V4FeW3 (Im-3m) by HISS → bulk modulus 264 GPa
BiSb3In4O12 (Pm) by GGA-PBEsol → bulk modulus 129 GPa
Cs4Ca4SbPAs2 (I4mm) by LDA → bulk modulus 24 GPa
SrLaAg2Ge2 (P-3m1) by SevenNet-0 (machine-learned potential) → bulk modulus 45 GPa
V4Cr2N3 (C2) by GGA-PBEsol → bulk modulus 299 GPa
K2ThSnS4 (P2/m) by GGA-PBEsol → bulk modulus 40 GPa
BaCdAu2Zn (F222) by SevenNet-l3i5 (machine-learned potential) → bulk modulus 47 GPa
LaNiC2 (Amm2) by GGA-PBEsol → bulk modulus 148 GPa
Nb3Mo (Immm) by SevenNet-0 (machine-learned potential) → bulk modulus 200 GPa; vs measured: Nb0.75Mo0.25 (alloy, Im-3m): bulk modulus 188.8 GPa (298 K, ultrasonic pulse superposition)
ordered GaAs0.75P0.25 (Cm) by PET-OMAD-S (machine-learned potential) → bulk modulus 67 GPa
Ba2TiMnO6 (Fm-3m) by HISS (remark: not the ground state) → bulk modulus 198 GPa
HfFe5 (Cmmm) by GGA-PBEsol → bulk modulus 194 GPa
Cd4S2SeTe (P3m1) by GGA-PBEsol → bulk modulus 52 GPa
CdHg2S3 (Cmc2_1) by GGA-PBEsol → bulk modulus 60 GPa
Ta2W3IrAl2 (P4mm) by MACE-MPA-0 (machine-learned potential) → bulk modulus 236 GPa
MoRh3Al2 (P4/mmm) by PET-OMat-S (machine-learned potential) → bulk modulus 214 GPa
NbW3Mo6 (Amm2) by GGA-PBEsol (remark: doubtful: it relaxed to a cell whose proportions differ from the given one's by over 8%) → bulk modulus 284 GPa
WNb2Al9 (Fmmm) by PET-MAD-S 1.6 (machine-learned potential) → bulk modulus 134 GPa
TaNb4VC3 (P3m1) by GGA-PBEsol → bulk modulus 235 GPa
ordered In0.5Al0.5Se (C2/c) by r²SCAN → bulk modulus 20 GPa
Pt3Li2 (P-3m1) by GGA-PBEsol → bulk modulus 151 GPa
MoAlB4 (Immm) by PET-OMat-S (machine-learned potential) → bulk modulus 238 GPa
Ti3MoRu2 (P4/mmm) by PET-OMat-S (machine-learned potential) → bulk modulus 195 GPa
Mg2Cd2SeS3 (Pmm2) by GGA-PBEsol → bulk modulus 77 GPa